Computed values

| Formula | Space group | System | Functional | Volume [Å³ per atom] | experiment |
|---|---|---|---|---|---|
| Ti₂GeO₆ | No. 136 | nonmagnetic calculation | r2SCAN | 10.1 | - |
| ZrReFe | No. 38 | - | r2SCAN+rVV10 | 16.1 | - |
| Sm5Tl2 | C2/c | - | r2SCAN | 30.3 | - |
| Sc₃Co₂Ge₃ | No. 63 | - | r2SCAN | 16.5 | volume = 16.76 Å³/atom (diffraction) |
| Cu₃MgNi₄V₁₆O₄₈ | No. 5 | - | HSE06 | 13.2 | - |
| Pd2Te | Cmc21 | - | r2SCAN | 18.6 | - |
| Nb2IrTe6 | P-31m | - | r2SCAN+rVV10 | 27.7 | - |
| Ba₂PtTe | No. 225 | - | r2SCAN | 33.3 | - |
| Ga24SnSi7C8N24 | Cm | - | r2SCANh | 11.1 | - |
| ThNi₂Si₂ | No. 139 | - | r2SCAN | 15.8 | volume = 15.87 Å³/atom (diffraction) |
| ZrTi5N4 | C2/m | - | r2SCAN | 11.9 | - |
| TmPd₁₅In₄ | No. 123 | - | r2SCAN | 16.1 | - |
| Ag2CdSnTe2Se2 | C2 | - | r2SCAN+rVV10 | 30.3 | - |
| LaZn₃Ge | No. 63 | - | r2SCAN | 19.2 | - |
| Sc₂TaC₂ | No. 15 | - | r2SCAN | 14.6 | - |
| La5BiAs4 | R-3m | - | r2SCAN+rVV10 | 30.7 | - |
| Mg2SiSe4 | I-4 | - | r2SCAN | 25.6 | - |
| Pd₂S₃ | No. 59 | - | r2SCAN+rVV10 | 21.2 | - |
| ZrIrSn | No. 189 | - | PBEsol | 18.9 | volume = 18.88 Å³/atom (diffraction) |
| Zr₂TiN | No. 20 | - | r2SCAN | 16.8 | - |
| Nb36Ga17C18As | P-6m2 | - | PBEsol | 14.2 | - |
| Sr₇YbCu₁₆Si₈Se₃₂ | No. 5 | - | r2SCAN | 23.4 | - |
| MgIn₂GeN₄ | No. 7 | - | r2SCAN | 13.5 | - |
| Ga₃AlO₆ | No. 8 | - | HSE06 | 10.2 | - |
| Sc₃Ga₄ | No. 63 | nonmagnetic calculation | r2SCAN | 19.0 | - |
| CuSbS₃ | No. 14 | - | HSE06 | 23.8 | - |
| In4SnO8 | C2/m | - | r2SCAN | 14.4 | - |
| Cd₄MnTeSe₄ | No. 82 | - | r2SCAN+rVV10 | 28.8 | - |
| 4H-SiC | No. 186 | - | r2SCAN | 10.3 | SiC (24-layer polytype, R3m): volume = 10.37 Å³/atom (diffraction) |
| ZnSnBi2 | I-42d | - | r2SCAN+rVV10 | 34.1 | - |
| Ru5ZnSi4 | P4/mmm | - | r2SCAN | 12.6 | - |
| Si₃TeS₂ | No. 156 | - | rev-vdW-DF2 | 20.5 | - |